Simulation summary

We ran DFT-r2SCAN on orthorhombic LISe (space group No. 21) (spin-restricted) and found that its volume per atom is 26.2 Å3/atom. We ran r²SCAN+U on rhombohedral bismuth manganite (space group No. 148) and found that its volume per atom is 12.4 Å3/atom. We ran r²SCAN+rVV10 on tetragonal Ca2Sb (space group No. 139) and found that its volume per atom is 31.2 Å3/atom. Experiment gives Ca2Sb (I4mm) a volume of 30.04 Å³/atom (diffraction). When monoclinic Al(CO3)(OH)·H2O (space group No. 9) is calculated with DFT-HSE06, the volume per atom is 8.9 Å3/atom. We ran r²SCAN+D4 on trigonal Ge2MoCl7 (space group No. 143) and found that its volume per atom is 28.8 Å3/atom. When orthorhombic Ca2CrO3 (space group No. 71) is calculated with r²SCAN+U, the volume per atom is 12.8 Å3/atom. We ran HSEsol on KCu2NbS4 (space group P-42m) and found that its volume per atom is 27.8 Å3/atom. When tetragonal ordered Rb0.5K0.5NbO3 (space group No. 99) is calculated with DFT-r2SCAN, the volume per atom is 13.4 Å3/atom. When hexagonal SrAgGe (space group No. 194) is calculated with DFT-r2SCAN, the volume per atom is 25.7 Å3/atom. We ran DFT-PBE on cubic Sr3Ir4Sn4 (space group No. 217) and found that its volume per atom is 24.8 Å3/atom. When orthorhombic Cs5GdSe4 (space group No. 59) is calculated with DFT-PBE, the volume per atom is 51.4 Å3/atom. When hexagonal Zr2NiSiP (space group No. 194) is calculated with DFT-r2SCAN, the volume per atom is 16.6 Å3/atom. When ZrBeSi (space group Pnma) is calculated with DFT-r2SCAN, the volume per atom is 14.3 Å3/atom. We ran r²SCAN+rVV10 on tetragonal KOH·2H2O (space group No. 129) and found that its volume per atom is 8.6 Å3/atom. When monoclinic BaLu3ZrN5 (space group No. 11) is calculated with DFT-r2SCAN, the volume per atom is 14.3 Å3/atom. When orthorhombic tetralithium orthosilicate (space group No. 63) is calculated with DFT-HSE06, the volume per atom is 8.9 Å3/atom. When monoclinic CuMnGa2O5 (space group No. 12) is calculated with r²SCAN+U, the volume per atom is 10.7 Å3/atom. We ran DFT-HSE06 on orthorhombic Rb2PdPo2 (space group No. 71) and found that its volume per atom is 38.3 Å3/atom. We ran DFT-r2SCAN on tetragonal NaMgN (space group No. 129) and found that its volume per atom is 13.5 Å3/atom. When rhombohedral MnRuH2 (space group No. 166) is calculated with DFT-r2SCAN, the volume per atom is 8.2 Å3/atom. When rhombohedral Si2P3H5 (space group No. 146) is calculated with DFT-r2SCAN, the volume per atom is 19.6 Å3/atom. We ran DFT-PBEsol on Sr2Cu2O5 (space group Ima2) and found that its volume per atom is 12.8 Å3/atom. We ran DFT-PBE on tetragonal TmCo2Ir2B4 (space group No. 77) and found that its volume per atom is 11.3 Å3/atom. We ran r²SCAN+rVV10 on monoclinic zinc aluminum telluride (space group No. 12) and found that its volume per atom is 31.6 Å3/atom. When orthorhombic Ac2MgSiO6 (space group No. 36) is calculated with DFT-r2SCAN, the volume per atom is 14.8 Å3/atom. We ran r²SCAN0 on tetragonal ordered Cs0.5Li0.5Cl (space group No. 129) and found that its volume per atom is 28.4 Å3/atom. When monoclinic molybdenum tetrachloride (space group No. 13) is calculated with r²SCAN+U+rVV10, the volume per atom is 25.1 Å3/atom. When triclinic Hg2NiPdS4 (space group No. 2) is calculated with r²SCAN+rVV10, the volume per atom is 20.1 Å3/atom. We ran HSEsol on Rb2AuSb (space group Cmcm) and found that its volume per atom is 36.6 Å3/atom. When hexagonal Hf5Os3 (space group No. 193) is calculated with DFT-PBE, the volume per atom is 19.0 Å3/atom. When tetragonal DyRhIn5 (space group No. 123) is calculated with DFT-r2SCAN, the volume per atom is 22.8 Å3/atom. We ran DFT-r2SCAN on LiAsO3 (space group R3c) (no spin) and found that its volume per atom is 8.5 Å3/atom. Measurements on LiAsO3 (R-3) find a volume of 9.48 Å³/atom (diffraction).